formula & symmetry & case & method & calculated minimum direct band gap [eV] & experiment \\
\hline
orthorhombic CsScHf₂O₆ & #38 & - & HSEsol & 5.545 & - \\
GaInAlN3 & Imm2 & on the lattice of ScInAlN3 & LDA & 0.841 & - \\
La2ScAlO6 & P4/mmm & at 6 GPa & HSE06 & 4.371 & - \\
MgCdZn2O4 & Cm & - & HSE06@PBE & 2.364 & - \\
wurtzite GaN & - & - & HSE06 & 2.938 & band gap 3.44 eV (2H, direct) \\
rhombohedral Al₂AsSb & #160 & +2.4% (101̄0) biaxial strain & PBE0@PBE & 1.380 & - \\
orthorhombic SiC & #38 & - & HSE06@PBE & 1.108 & SiC (3C, F-43m): smallest direct gap 6.0 eV (298 K) \\
monoclinic Hf₃PtS₈ & #10 & - & HSE06@PBE & 1.877 & - \\
tetragonal K₂HF & #123 & - & HSE06 & 5.238 & - \\
monoclinic Sr₂TiSnO₆ & #12 & - & PBEsol & 2.776 & - \\
orthorhombic AlGa₂N₃ & #44 & 8 GPa & PBEsol & 2.704 & AlGa2N3 (alloy, P63mc): band gap 4.09 eV (film, photoluminescence peak) \\
rhombohedral Al₂PAs & #160 & - & PBE+D4 & 2.250 & - \\